DFT results

BAlAsSb [P3m1]
functional: PBE
min. optical phonon freq. at Γ (imag. as negative): 71.05 cm^-1

Ba$_2$TiSnO$_6$ [No. 225]
functional: WC
volume: 13 A^3/atom

PtNiGeSi [No. 31]
functional: PBEsol
a: 3.551 angstrom
unit-cell parameter b: 5.426 angstrom
lattice parameter c: 5.861 angstrom
crystal density: 10.43 g cm⁻³
mean distance to the closest neighbouring atom: 2.367 angstrom
distance from silicon to the closest atom in its first coordination shell: 2.330 angstrom

CoSb3 [Im-3], +1.5% uniaxial strain along [111]
functional: MACE-MPA-0 (machine-learned potential)
energy relative to the unstrained structure: 2.048 meV per atom
σ$_{uniaxial}$ (tensile > 0): 1.844 GPa

Pb3HgTaP4 [P-43m], at 8 GPa
functional: WC
volume: 25 A^3/atom

cattierite (CoS$_2$), ferromagnetic (001) sheets with alternating magnetization
functional: r2SCAN
D(E) averaged from about 0.4 eV below to about 0.4 eV above E$_F$: 0.573 states/eV per atom
largest local magnetic moment (spin contribution): 0.771 Bohr magnetons
observed: CoS2 (pyrite type, Pa-3): ordered moment 0.882 μB (single crystal, for Co, 20 K, unpolarised neutron diffraction)

c-BN, [110] axis strained by +2.4%, remaining dimensions unchanged
functional: PBE
theoretical smallest direct gap: 8.338 eV
observed: BN (hexagonal (layered), P63/mmc): smallest direct gap 6.42 eV (film, 300 K, photocurrent excitation spectroscopy)

FeB-type TiSi [Pnma], +1% biaxial strain in the (001) plane
functional: PBEsol
volume: 15 A^3/atom